Calculated properties

1. Fe$_{2}$OsP$_{4}$Ru in Pm: DFT (r2SCAN) energy of formation -0.43 eV per atom
2. Pd$_{2}$Te$_{3}$ in R$\bar{3}$m: DFT (r2SCAN) volume 24.1 Å³ per atom
3. OSr$_{2}$Te(110) in Cmcm, 12.2 Å film: hybrid DFT (HSE06) computed band gap 2.47 eV
4. AuBr$_{3}$Fr$_{4}$ in Cmmm: DFT (r2SCAN) computed widest gap near the Fermi level 3.446 eV, computed gap between filled and empty levels 3.446 eV
5. RbCuC2 in P42/mmc, Ba substituting for Rb, 1 in 8: r²SCAN+D4 computed widest gap near the Fermi level 1.789 eV, computed gap between filled and empty levels 0.000 eV
6. AgRhSr$_{4}$ in C2/c: DFT (PBEsol) lowest optical phonon at the zone centre (negative if imaginary) 32.09 cm⁻¹
7. WP2 in Cmc21, Li substituting for W, 12.5% Li: DFT (PBEsol) density of states within about 0.4 eV of the Fermi level 0.238 states/eV per atom
8. CuPd$_{6}$Pt in P4/mmm: DFT (r2SCAN) lattice constant a 3.877 Å, lattice constant c 7.750 Å
9. Al$_{3}$As$_{5}$B$_{2}$(100) in Imm2, 3.7 Å film: PBEsol+D3 (remark: doubtful: it includes the strain energy of another functional's geometry) surface energy 0.86 J/m²
10. B2 MoW in Pm-3m, Pb substituting for Mo, 25% Pb: hybrid DFT (HSE06) density of states within about 0.4 eV of the Fermi level 0.631 states/eV per atom
11. post-perovskite GeMgO$_{3}$, substitutional Ir impurity at the Mg site (IrMg), 1 in 6: DFT (PBEsol) computed widest gap near the Fermi level 1.550 eV, computed gap between filled and empty levels 0.000 eV [experiment: undoped GeMgO3 (Pbca): optical gap = 5.68 eV (polycrystal, 295 K, diffuse reflectance)]
12. BaCu$_{4}$P$_{2}$ in R$\bar{3}$m: DFT (PBEsol) volume 16.1 Å³ per atom
13. B$_{4}$Co$_{2}$FeNi in Pm, substitutional C impurity at the B site (CB) (site 3 of 4), 1 in 16: AM05 (remark: doubtful: it includes the strain energy of another functional's geometry) substitution energy 2.20 eV
14. Co$_{2}$Ga$_{4}$Hf$_{3}$ in P$\bar{6}$, substitutional Sn impurity at the Ga site (SnGa) (9-fold site), 25% Sn: PBEsol+DMFT largest lasting moment of a d shell in the paramagnet 0.070 μB, largest instantaneous moment of a d shell 1.435 μB
15. GaMgPd$_{2}$ in Fm$\bar{3}$m: DFT (r2SCAN) volume 14.9 Å³ per atom
16. Co$_{2}$PtTe$_{6}$(11$\bar{2}$0) in P$\bar{3}$1m, 13.4 Å film: HISS density of states within about 0.2 eV of the Fermi level 0.537 states/eV per atom